First-principles data

Crystal; Symmetry; Case; lab value; Functional; Remark; Result
ordered Mg0.5Cd0.5Te; Pmn21, orthorhombic; -; -; GGA-PBEsol; -; atomic volume 33.8 Å^3/atom
Ca2GeO6Ti; Fm-3m, cubic; -; -; HSE; doubtful: it includes the strain energy of another functional's geometry; formation energy -2.82 eV/atom
Ag2BaS2Se2Sn; C2, monoclinic; -2% equibiaxial strain in (001); -; HSE; -; computed E_gap 1.08 eV
TiPt2O6 (titanium platinum oxide); P-31m, trigonal; -; -; r²SCAN; -; formation energy -1.46 eV/atom
Sc2HfN (scandium hafnium nitride); Immm, orthorhombic; -2.4% equibiaxial strain in (001); -; r2SCAN+SOC; -; "average DOS within approximately ±0.2 eV of the Fermi level 0.739 states/eV per atom; average band velocity magnitude at EF 2.907 10⁵ m/s"
Al2GeMgN4; I-42m, tetragonal; -; -; GGA-PBEsol; -; "elastic tensor component C33 234.3 GPa; elastic tensor component C44 155.8 GPa; Poisson's ratio (Voigt–Reuss–Hill average) 0.267; longitudinal sound speed in the polycrystalline material 8.980 km/s; polycrystalline shear wave velocity 5.065 km/s; Debye temperature (elastic) 752.2 K"
Mg2ZrTiN4 (magnesium zirconium titanium nitride); P2/m, monoclinic; -; -; GGA-PBEsol; doubtful; effective mass of electrons 0.39 m_e
Ba2CaO3S3Zn3; R3, rhombohedral; -; -; GW (G₀W₀@HSE06); -; computed E_gap 4.33 eV
intermetallic HfSc3Ir2; Fmm2, orthorhombic; -; -; GGA-PBEsol; without LO-TO splitting; ω_max(Γ) 239 cm^-1
Ga4C3; R-3m; -; -; HSE; without LO-TO splitting; ω_max(Γ) 702 cm^-1
HfCuGe (hafnium copper germanide); P63/mmc, hexagonal; -; -; AM05; -; average DOS within approximately ±0.2 eV of the Fermi level 0.363 states/eV per atom
intermetallic Pd6FeCoAg4; I4/mmm, tetragonal; -; -; PBEsol+DMFT; not the ground state; "maximum PM-phase persistent d-shell moment 2.996 Bohr magnetons; largest instantaneous d-shell moment m_inst 3.103 Bohr magnetons"
Sr2NbO4 (strontium niobium oxide); I4/mmm, tetragonal; under uniaxial strain of -1% in the [110] direction; -; OFR2; -; computed E_gap 0.00 eV
PtSb2 (platinum diantimonide); Fm-3m, cubic; -; PtSb2 (Pa-3): highest zone-centre phonon 202 cm⁻¹ (single crystal, 295 K, far-infrared reflectivity); optB88-vdW; without LO-TO splitting; ω_max(Γ) 130 cm^-1
intermetallic CrAl3; I4/mmm, tetragonal; -; -; r²SCAN; not the ground state; magnetization M 0.52 μB/atom
Ru5Ni; P-6m2; +2.4% uniaxial strain along [1-100]; -; GGA-PBEsol; without LO-TO splitting; ω_max(Γ) 276 cm^-1
GeSiSn; P3m1, trigonal; -; -; optB88-vdW; -; atomic volume 26.7 Å^3/atom
GaTaO4 (gallium orthotantalate); Cmmm, orthorhombic; under uniaxial strain of +3% in the [010] direction; -; HSE; -; atomic volume 11.2 Å^3/atom
BaNiRhGe2 (barium nickel rhodium germanide); I-4m2, tetragonal; -; -; r²SCAN; -; atomic volume 20.9 Å^3/atom
CdGeTeO6; P312; -; -; DFT-LDA; -; atomic volume 11.5 Å^3/atom
intermetallic PtCu; P4/mmm, tetragonal; -; -; GGA-PBEsol; -; atomic volume 13.3 Å^3/atom
intermetallic IrRh; I41/amd, tetragonal; -; -; LAK; -; "average DOS within approximately ±0.2 eV of the Fermi level 1.069 states/eV per atom; average band velocity magnitude at EF 5.128 10⁵ m/s"
AuSnSb (gold tin antimonide); F-43m, cubic; -; -; HISS+SOC; -; "average DOS within approximately ±0.2 eV of the Fermi level 0.258 states/eV per atom; average band velocity magnitude at EF 6.251 10⁵ m/s"
intermetallic Au2Al3; P-3m1, trigonal; -; -; r2SCAN+D3(BJ); -; formation energy -0.34 eV/atom
intermetallic InAuSn; F-43m, cubic; -; -; r2SCAN+rVV10; -; "average DOS within approximately ±0.2 eV of the Fermi level 0.311 states/eV per atom; average band velocity magnitude at EF 11.32 10⁵ m/s"
intermetallic TiW; P4/nmm, tetragonal; -; -; PET-OMAD-S (machine-learned potential); -; bulk modulus B0 162 GPa
ferroelectric orthorhombic zirconium(IV) oxide; -; (010)-plane biaxial strain: +1%, cell clamped out of plane; unstrained ZrO2 (monoclinic, P21/c): highest zone-centre phonon 753 cm⁻¹ (powder, Raman spectroscopy); r²SCAN; without LO-TO splitting; ω_max(Γ) 715 cm^-1
KNaCs2Se2 (potassium sodium cesium selenide); P4mm, tetragonal; -; -; HSE; -; formation energy -0.96 eV/atom
Fe4Ir; I4/m; +2% uniaxial strain along [110]; -; GGA-PBEsol; -; atomic volume 11.9 Å^3/atom
In2Ga2AlP5 (indium gallium aluminum phosphide); Imm2, orthorhombic; -; -; GGA-PBEsol; -; "minimum optical phonon frequency ω_min at the Γ point (imaginary modes negative) 60.37 cm^-1; ε∞ (isotropic average) 10.37; direction-averaged n(0) 3.220"
CdNa2SSe3Sn; P1, triclinic; -; -; GGA-PBEsol; -; "ε∞ (isotropic average) 5.320; direction-averaged n(0) 2.307"
Sr3Al2O6; I4/mmm; -0.8% biaxial strain in the (001) plane; -; PET-OMAD-S+D3(BJ) (machine-learned potential); -; atomic volume 12.3 Å^3/atom